Task: estimate the r2SCAN+D3(BJ)-ATM result for a neutral native La interstitial in La2LuYO6 [Pm] (30-atom supercell).
Answer: calculated maximum bandgap in the neighbourhood of the Fermi energy 3.394 eV and calculated energy separation between the highest filled and lowest empty states 0.000 eV

Q: What does DFT (PBE) give for a neutral vacant Co site (4-fold site) in cubic Co3O4 (28-atom supercell)?
A: The maximum local spin moment is 2.399 Bohr magnetons.

Task: estimate the DFT (PBEsol) result for the (11-20) surface of BaSrGa3Al [P3m1] (8.8 Å film).
Answer: mean density of states in a window of roughly ±0.2 eV centred on EF 0.796 states/eV per atom

Task: estimate the DFT (PBE) result for Zn3O2S [Imm2].
Answer: unit-cell parameter a 3.478 Å, unit cell dimension b 10.43 Å, unit cell dimension c 4.831 Å, theoretical density 4.929 g/cm^3, nearest-neighbor distance averaged over all atoms 2.062 Å and min. internuclear distance 2.012 Å

Task: estimate the MEAM (force field) result for Mn2FeNi [P4/mmm].
Answer: second-order elastic constant C11 146.6 GPa, second-order elastic constant C12 171.9 GPa, second-order elastic constant C13 138.2 GPa, second-order elastic constant C33 193.1 GPa and second-order elastic constant C44 100.7 GPa

Task: estimate the DFT (PBEsol) result for the VMoO2 (10-10) surface [P-3m1] (d_slab = 4.7 Å) (remark: doubtful: the cells may differ in a second way, such as a distortion that only some of them made, so their differences needn't come from the stated change).
Answer: E_vac − EF 4.18 eV

Task: estimate the DFT (PBEsol) result for the (001) surface of monoclinic ZrO2 [P21/c] (10.6 Å film) (remark: doubtful: a label or description may not fit the structure that was computed).
Answer: electron affinity (EA) 3.30 eV
In the lab, ZrO2 (phase not stated) shows an electron affinity of 2.4 eV.

Task: estimate the HSE06@PBE result for Ba2CaHfZr2O9 [Amm2].
Answer: calculated energy band gap 5.20 eV

Q: What does rSCAN give for an Ag dopant on a Cd site (3-fold site) in KCd4P3 [R-3m] (25% Ag doping, -3% biaxial strain in the (0001) plane)?
A: The calculated energy separation between the highest filled and lowest empty states is 0.000 eV.

Q: What does revPBE give for a (10-10) film of AlCu (about 7 Å thick ({211} on the underlying cubic axes))?
A: The mean density of states in a window of roughly ±0.2 eV centred on EF is 0.284 states/eV per atom.

Task: estimate the PET-OMat-S (machine-learned potential) result for NbSn2 [Fddd].
Answer: formation energy per atom -0.17 eV per atom

Task: estimate the DFT-LDA result for a freestanding sheet of 2H-WS2 (N = 2 layers).
Answer: E_vac − E_VBM 5.50 eV
Experiment gives WS2 (R3m) an ionisation energy of 5.74 eV (film, 1 layer).